With rev-vdW-DF2, we obtain for monoclinic Re4S2SeTe5 (Pm) an E_form of -0.08 eV atom⁻¹. Calculations on orthorhombic Ti-Ta-Mo compound Ti2TaMo3 (Cmmm) with PBE yield a N(E) within ~0.2 eV of EF of 1.084 states/eV per atom. Calculations on monoclinic titanium hafnium molybdenum silicide TiHfMoSi6 (P2) with r2SCAN yield an average of the 10 shortest interatomic distances from the Hf site of 2.714 Å. Calculations on α-quartz SiO2 (P3221) (+1% biaxial strain in the (0001) plane, other dimensions held) with Tersoff (force field) yield an E_strain of 1.361 meV/atom and an average of the two in-plane principal stresses (tension taken as positive) of 1.592 GPa. With PBEsol, we obtain for orthorhombic potassium zinc phosphide K4ZnP2 (C222_1) (+1.5% biaxial strain parallel to (001)) an E_strain of 1.203 meV/atom and an average of the two in-plane principal stresses (tension taken as positive) of 0.693 GPa. Calculations on W2MoCo (Fm-3m) with SevenNet-0 (machine-learned potential) yield a volume of 14.9 Å^3/atom. With MACE-MPA-0+D3(BJ) (machine-learned potential), we obtain for BaAl2SnO6 (I-42m) a volume of 11.2 Å^3/atom. With PET-OMat-S (machine-learned potential), we obtain for monoclinic IrPt7Ge2Si6 (Pm) a volume of 15.6 Å^3/atom. With PBE+D3(BJ), we obtain for rhombohedral Bi2Te3 (dibismuth tritelluride) (R-3m) (-1.6% biaxial strain parallel to (0001)) a volume of 33.2 Å^3/atom. Experimentally, unstrained Bi2Te3 (R-3m) has a volume of 33.95 Å³/atom (diffraction). With HSE06@PBE, we obtain for monoclinic indium gallium aluminum antimonide In2GaAl2Sb5 (Cm) a calculated Eg (direct) of 1.003 eV. With PBEsol, we obtain for rhombohedral cobalt nickel silicide Co2Ni3Si10 (R-3m) a N(E) within ~0.4 eV of EF of 0.187 states/eV per atom. With PET-OMAD-S (machine-learned potential), we obtain for AgInCuSn (Pm) (-1% uniaxial strain along [001]) a volume of 19.4 Å^3/atom. Calculations on orthorhombic PbSnSTe (Pmm2) with LDA yield a unit-cell parameter a of 4.261 Å, a cell parameter along the b axis of 6.069 Å, a cell parameter along the c axis of 4.509 Å, a D_calc of 6.916 g/cm³, a mean nearest-neighbor separation of 2.886 Å and a shortest S–neighbor distance in the first coordination shell of 2.720 Å. Calculations on cubic perovskite caesium magnesium fluoride (+3% strain applied along the [111] axis) with PBEsol yield an electron band mass of 0.43 m0. With PBE, we obtain for orthorhombic potassium copper zirconium sulfide KCuZrS3 (Cmcm) an E_form of -1.29 eV atom⁻¹. With CHGNet 0.3.0+D3(BJ) (machine-learned potential), we obtain for monoclinic GeC3O8 (C2) (+1% strain applied along the [100] axis) a volume of 9.0 Å^3/atom.